| formula | space group | observed | method | mean atomic volume [Å³ per atom] |
|---|---|---|---|---|
| Nb2CuC MAX phase | - | - | r²SCAN | 14.0 |
| Ga2SiO5 | Cmc21 | - | r²SCAN | 13.3 |
| RaBa3N | Cmcm | - | r²SCAN | 54.4 |
| Tl2Cu2ZrS4 | C2/m | - | r²SCAN | 21.2 |
| Ag2BaSe2 | P-3m1 | - | r2SCAN+rVV10 | 26.2 |
| CaCl2 | Pa-3 | CaCl2 (Pnnm): volume 28.09 Å³/atom (diffraction) | r2SCAN+rVV10 | 25.4 |
| ZrNbS4 | P2/m | - | r²SCAN | 21.9 |
| SrSnSe2 | Pmn21 | - | r2SCAN+rVV10 | 29.2 |